Calculations on the VCu3O6 (1 1 0) surface (Cmc2_1, no. 36) (13.2 Å film) with PBEsol yield a γ_surf of 0.58 J m-2.

With r2SCAN, we obtain for the Pd7Al3 (1 1 0) surface (C2/m, no. 12) (11.6 Å film) a γ_surf of 1.76 J m-2.

With HSE06, we obtain for a neutral B interstitial in FeAl2B2 (P4/mbm) (40-atom cell, from the pure elements) (remark: doubtful: it includes the strain energy of another functional's geometry) a formation energy E_f of 1.39 eV.

Calculations on the Fe3Al2B2 (1 1 0) surface (Cmmm, no. 65) (11.4 Å film) with optB88-vdW (remark: doubtful: it includes the strain energy of another functional's geometry) yield a γ_surf of 2.98 J m-2.

With HSEsol, we obtain for the Ti2Al (1 0 0) surface (Pnma, no. 62) (10.2 Å film) (remark: doubtful: it includes the strain energy of another functional's geometry) a γ_surf of 2.32 J m-2.

Experiment gives In3Al2P5 (alloy, P63mc) a band gap of 2.23 eV (nanostructure, 300 K, photoluminescence). With HSE06, we obtain for the (100) surface of In3Al2P5 (C2) (4.5 Å film) a calculated bandgap of 1.66 eV.

Calculations on the Li4OBr2 (1 0 0) surface (I4/mmm, no. 139) (7.8 Å film) with rMS-RPBEl yield a CBM depth below vacuum of 1.23 eV.

Calculations on In2ScAg3 (P4/mmm, no. 123) with HSE06 yield an average DOS within approximately ±0.4 eV of the Fermi level of 0.339 states/eV per atom.

With PBEsol, we obtain for In6Ga2NAs7 (P1, no. 1) a formation energy from the elements of -0.05 eV/atom.

With PBEsol, we obtain for the Ba2CuN2 (1 0 0) surface (I4/mmm, no. 139) (6.0 Å film) a WF of 2.74 eV.

Calculations on the Cs4CrTe4 (1 1 0) surface (I-42m, no. 121) (21.2 Å film) with BEEF-vdW yield an E_vac − E_VBM of 3.69 eV.

With r2SCAN, we obtain for Ca4Ir4Ga2SiGe (I4mm) an average DOS within approximately ±0.4 eV of the Fermi level of 0.397 states/eV per atom, a G_VRH of 50.59 GPa, an isotropic Young's modulus in the Voigt–Reuss–Hill (VRH) scheme of 124.2 GPa, an excess enthalpy over a mechanical mixture of P4mm Ca2Ir2GaSi and P4mm Ca2Ir2GaGe of -0.776 meV atom⁻¹, a Poisson's ratio from the Hill-averaged bulk and shear moduli of 0.227 and a polycrystalline longitudinal sound velocity of 4.262 km s⁻¹.